DFT results

PbF2 (Fm-3m), at 20 GPa by PET-OMAD-S (machine-learned potential) → cell volume per atom 14.3 Å^3/atom; vs observed: PbF2 (Fm-3m) at ambient pressure: volume 17.46 Å³/atom (diffraction)
SrGaSiH (P3m1) by PBE+D3(BJ) (remark: doubtful: the gap is so narrow that the bands may be inverted) → harmonic mean of the directional hole effective masses 0.544 mₑ
Na (C2/m) by r2SCAN → cell volume per atom 37.7 Å^3/atom; vs observed: Na (Im-3m): volume 37.98 Å³/atom (78 K, diffraction)
AlB2-type ScB2 (P6/mmm) by PET-OMAD-S (machine-learned potential) → Voigt–Reuss–Hill shear modulus 181.2 GPa, E_Hill 405.8 GPa, C11 472.1 GPa, C12 53.68 GPa, C13 60.22 GPa, C33 328.7 GPa; vs observed: Young's modulus 480 GPa (experiment quoted from Levchenko et al.)
WNb (Pm-3m) by PW91 → density of states within about 0.2 eV of the Fermi energy 0.612 states/eV per atom
Ta2CuAl (P4/mmm) by PBE → cell volume per atom 16.0 Å^3/atom
GaAl2P2As (P3m1), +1% (0001) biaxial strain by PBEsol → lowest optical phonon frequency at Γ (imaginary shown as negative) 67.79 1/cm, κ_l,avg (300 K) 36.91 W m-1 K-1, κ_L perpendicular to c at 300 K 41.34 W m-1 K-1, c-axis phonon thermal conductivity κ_ph at T = 300 K 28.05 W m-1 K-1, average κ_L at 300 K (isotopically pure) 37.39 W m-1 K-1
fluorite-type LuH2 (Fm-3m) by LDA → density of states within about 0.2 eV of the Fermi energy 0.196 states/eV per atom, Fermi velocity averaged over the Fermi surface 7.060 10⁵ m/s
RbAg3Cl4 (Pm-3m) by PBEsol → harmonic mean of the directional hole effective masses 0.819 mₑ, Voigt–Reuss–Hill shear modulus 10.39 GPa, E_Hill 28.64 GPa, highest phonon frequency at q = 0 for the cell used in the calculation 284.8 1/cm, Poisson's ratio (Hill) 0.378, v_L (polycrystal) 3.291 km s⁻¹
PdAuSnSb (P3m1) by PBEsol → Debye temperature from elastic constants 204.0 K
K (Im-3m), -1% uniaxial deformation along [110] by PBEsol → cell volume per atom 71.6 Å^3/atom; vs observed: unstrained K (Im-3m): volume 71.77 Å³/atom (66 K, diffraction)
rock-salt MgTe by PET-OMAD-S (machine-learned potential) → compression modulus 53 GPa